With PBEsol, we obtain for trigonal HfSiC2 in P3m1, trigonal (-1.6% uniaxial strain parallel to [1-100]) a volume of 13.0 Å³/atom.

Calculations on zincblende ZnSe in F-43m, cubic with r2SCAN yield a volume of 22.7 Å³/atom. Experimentally, it has a volume of 22.55 Å³/atom (diffraction).

Calculations on rock-salt CaSe in Fm-3m (at 2 GPa) with PET-OMAD-S (machine-learned potential) yield a volume of 24.3 Å³/atom.

With PBEsol, we obtain for cubic ZnAuAs in F-43m, cubic a volume of 19.1 Å³/atom.

With r2SCAN, we obtain for tetragonal AlRu2Ti in P4/mmm, tetragonal a volume of 13.8 Å³/atom.

Calculations on gamma-TiAl in P4/mmm (+2% uniaxial strain along [110]) with MEAM (force field) yield a volume of 16.7 Å³/atom.

With rSCAN, we obtain for half-Heusler NiTiGe in F-43m, cubic a volume of 14.7 Å³/atom.

With rVV10, we obtain for fcc Cu (biaxial ε_∥ = -0.8%, (001) plane) a volume of 12.1 Å³/atom. In experiments on unstrained Cu (Fm-3m), the volume is 11.81 Å³/atom (diffraction).

With PBEsol, we obtain for hexagonal Cu2La in P6/mmm, hexagonal (at p = 2.5 GPa) a volume of 19.1 Å³/atom. As measured, Cu2La (P6/mmm) at ambient pressure has a volume of 20.76 Å³/atom (diffraction).

Calculations on rutile RhO2 (biaxial ε_∥ = -1.5%, (110) plane) with PBE yield a volume of 10.4 Å³/atom.

With PET-OMat-S (machine-learned potential), we obtain for rocksalt SrSe (biaxial ε_∥ = -2.4%, (001) plane) a volume of 30.1 Å³/atom. As measured, unstrained SrSe (Fm-3m) has a volume of 30.23 Å³/atom (diffraction).

With RPBE, we obtain for B2 RuZr in Pm-3m, cubic a volume of 17.8 Å³/atom. Measurements on it find a volume of 17.21 Å³/atom (diffraction).

Calculations on rhombohedral CSi3 in R3m, rhombohedral with GFN1-xTB (tight binding) yield a volume of 16.3 Å³/atom.

Calculations on chalcopyrite-type LiPN2 (+2% uniaxial strain parallel to [100]) with PBEsol yield a volume of 9.4 Å³/atom. In experiments on unstrained LiPN2 (I-42d), the volume is 9.31 Å³/atom (diffraction).

Calculations on tetragonal Nb2TaTiC4 in P4/mmm, tetragonal with MACE-MPA-0 (machine-learned potential) yield a volume of 11.0 Å³/atom.

Calculations on B2 CdSc with LDA yield a volume of 20.2 Å³/atom.

With PET-OMat-S+D3(BJ) (machine-learned potential), we obtain for low quartz (SiO2) (biaxial ε_∥ = +0.5%, (0001) plane) a volume of 12.8 Å³/atom. Experimentally, unstrained SiO2 (P3221) has a volume of 12.58 Å³/atom (298 K, diffraction).

Calculations on rocksalt CaO (at p = 5 GPa) with r2SCAN yield a volume of 13.3 Å³/atom. Experiment gives CaO (Fm-3m) at ambient pressure a volume of 13.92 Å³/atom (298 K, diffraction).

With PET-OMAD-S (machine-learned potential), we obtain for Li2PdSb in F-43m a volume of 15.6 Å³/atom.

With revPBE+D3(BJ), we obtain for α-AlH3 (at p = 10 GPa) a volume of 6.5 Å³/atom. As measured, AlH3 (Pnnm) at ambient pressure has a volume of 9.52 Å³/atom (293 K, diffraction).

With PBEsol, we obtain for monoclinic Mo3Ti in P2/m, monoclinic a volume of 15.3 Å³/atom.

Calculations on cubic La4AsP3 in Pm-3m, cubic with PBEsol yield a volume of 27.1 Å³/atom.

Calculations on orthorhombic Mo3Ta in Cmmm, orthorhombic with PBEsol yield a volume of 15.9 Å³/atom.

Calculations on rhombohedral InAgS2 in R-3m, rhombohedral with PBEsol yield a volume of 19.2 Å³/atom. Measurements on it find a volume of 19.76 Å³/atom (diffraction).